First-principles data

With evGW0@PBEsol, we obtain for Li₂MgI₄ (Imma, No. 74) a calculated band gap Eg of 4.01 eV.
Calculations on In₂Ga₃AlAs₆ (C222, No. 21) (+3% biaxial strain in (001), no Poisson relaxation) with GGA-PBEsol yield a mean in-plane stress σ∥ (positive = tensile) of 3.689 GPa.
With PET-MAD-S 1.6 (machine-learned potential), we obtain for MoWO₆ (P4mm, No. 99) (-2% biaxial strain parallel to (001)) a frequency of the lowest Γ-point optical mode (negative values denote imaginary frequencies) of -133.9 1/cm.
With SCAN0, we obtain for LaLuAl₂O₆ (P4/mmm, No. 123) (at a pressure of 6 GPa) a calculated lowest direct bandgap of 6.326 eV.
Calculations on Hf₄TiNbN₆ (P3m1, No. 156) with DFT-LDA yield a cell volume per atom of 10.7 Å3/atom.
Calculations on MnAl (Pm-3m, No. 221) (+1.6% biaxial strain parallel to (001)) with HSE yield a D(E) averaged from about 0.2 eV below to about 0.2 eV above EF of 0.310 states/eV per atom, a degree of spin polarisation around EF of -54.36 % and a maximum local spin moment of 3.918 Bohr magnetons. Measurements on unstrained MnAl (τ, P4/mmm) find an ordered moment of 1.94 μB (for Mn).
With PET-MAD-S 1.6 (machine-learned potential), we obtain for V₂In (Cmcm, No. 63) a modulus of rigidity (Hill average) of 67.42 GPa, an E_VRH of 175.2 GPa, a Poisson's ratio (Hill) of 0.299, a longitudinal acoustic velocity (polycrystalline average) of 5.563 km s⁻¹, an aggregate shear-wave velocity VS of 2.978 km s⁻¹ and a θD^el of 394.8 K.
Calculations on Pd₉NiAg₂ (P4/mmm, No. 123) with r²SCAN (remark: doubtful: the k-mesh, or the interpolation on it, may be too coarse) yield a magnetization M of 0.24 μB per atom.
With HSE06+BSE, we obtain for rocksalt CaO (+1.2% axial strain in the [110] direction) a ground-state direct-exciton binding energy of 0.476 eV, an energy of the lowest optically active exciton of 5.161 eV and an index of refraction at 589 nm (excitons included) of 2.018. In the lab, unstrained CaO (lime, rock-salt, Fm-3m) shows a refractive index of 1.833 (at 656 nm).
Calculations on GeF4 (C2/c) (+3% biaxial strain in the (010) plane) with r²SCAN+D3(BJ) yield a calculated band gap Eg of 6.62 eV.
Calculations on Y2Sn (P4/nmm) with GGA-PBEsol yield an incompressibility of 62 GPa.
Calculations on BaAl₂GeO₆ (R-3, No. 148) with GGA-PBEsol yield an elastic stiffness c33 of 210.3 GPa, an elastic stiffness c44 of 23.97 GPa and a Poisson's ratio (Hill) of 0.289.
Calculations on InSbP₂O₈ (C2/m, No. 12) with r²SCANh yield a calculated band gap Eg of 3.46 eV.
Calculations on Cs4TlSb3 (Pmm2) with PET-MAD-S 1.6 (machine-learned potential) yield an incompressibility of 13 GPa.
With HSE, we obtain for La₂NiO₄ (I4/mmm, No. 139) (+3% axial strain in the [001] direction) (remark: not the ground state) a maximum local spin moment of 1.719 Bohr magnetons. In experiments on unstrained La2NiO4 (P42/ncm), the ordered moment is 1.7 μB (for Ni, roughly).
Calculations on Au₄NiGa (Cmmm, No. 65) with HSE12 yield a D(E) averaged from about 0.2 eV below to about 0.2 eV above EF of 0.266 states/eV per atom.
With LMBJ, we obtain for Mg₂HgSe₂Te (Cmc2₁, No. 36) a calculated band gap Eg of 2.30 eV.
Calculations on VTiNbS₆ (R3, No. 146) (using the VHfNbS₆ cell parameters) with r²SCAN+D3(BJ) yield a D(E) averaged from about 0.2 eV below to about 0.2 eV above EF of 0.399 states/eV per atom, a degree of spin polarisation around EF of 90.63 % and a maximum local spin moment of 1.500 Bohr magnetons.
Calculations on NbMo₂Ni (R-3m, No. 166) with GGA-PBEsol (remark: without LO-TO splitting) yield a highest phonon wavenumber at q = 0 (without LO–TO splitting) of 252 1/cm.
Calculations on Pb₃CdSe₄ (Amm2, No. 38) (at a pressure of 3 GPa) with GFN1-xTB (tight binding) yield a cell volume per atom of 24.3 Å3/atom.
With WC, we obtain for In₂BP₂As (I-4m2, No. 119) a D(E) averaged from about 0.2 eV below to about 0.2 eV above EF of 0.070 states/eV per atom.
With DFT-LDA, we obtain for MgCdHg₂Te₄ (P3m1, No. 156) (remark: doubtful: it includes the strain energy of another functional's geometry) an enthalpy of formation of -0.31 eV atom⁻¹.
Calculations on AgAuZnSiS₄ (I-4, No. 82) (+1% biaxial strain parallel to (001)) with HSE yield a calculated lowest direct bandgap of 1.943 eV, a total energy per atom referenced to zero strain of 0.874 meV/atom and a mean in-plane stress σ∥ (positive = tensile) of 0.724 GPa.
With rev-vdW-DF2, we obtain for Hf₂ZrTiSe₈ (P2, No. 3) (+0.8% biaxial strain parallel to (100)) a cell volume per atom of 24.4 Å3/atom.
With SevenNet-l3i5 (machine-learned potential), we obtain for ZnSnO₃ (R32, No. 155) (using the ZnPbO₃ cell parameters) a modulus of rigidity (Hill average) of 24.74 GPa, an E_VRH of 68.19 GPa, an elastic stiffness c11 of 168.0 GPa, an elastic stiffness c12 of 87.96 GPa, an elastic stiffness c13 of 39.93 GPa and an elastic stiffness c33 of 172.6 GPa.
Calculations on Mg₃RuPd₂InGe₂ (Amm2, No. 38) with GGA-PBEsol yield a θD^el of 310.7 K.
With r²SCAN+D3(BJ), we obtain for Cd₅Zn₃Se₆Te₂ (R3m, No. 160) a calculated band gap Eg of 0.23 eV.
With GGA-PBEsol, we obtain for alpha-PbO2-type GeO2 (Pbcn) (-3% biaxial strain in the (010) plane, other dimensions held) a calculated lowest direct bandgap of 2.684 eV. As measured, unstrained GeO2 (rutile, P42/mnm) has a band gap of 4.68 eV (10 K, optical absorption).
With PBEsol+DMFT, we obtain for MgNi₂Si₂ (Cmcm, No. 63) a highest long-lived on-site d-electron moment in the paramagnetic (PM) phase of 0.021 Bohr magnetons, a maximum instantaneous local moment of a d shell of 0.934 Bohr magnetons and a quasiparticle mass enhancement of 1.103.
With HSE, we obtain for TaVO₅ (Pmc2₁, No. 26) (+4.5% biaxial strain in (001), no Poisson relaxation) a calculated lowest direct bandgap of 2.888 eV.
Calculations on MnIr₂Al₃ (P4/mmm, No. 123) (-1.2% biaxial strain parallel to (110)) with rMS-RPBEl yield a magnetization M of 0.27 μB per atom.
With r²SCAN, we obtain for MgCd5Se2Te4 (P3m1) a θD^el of 169.4 K.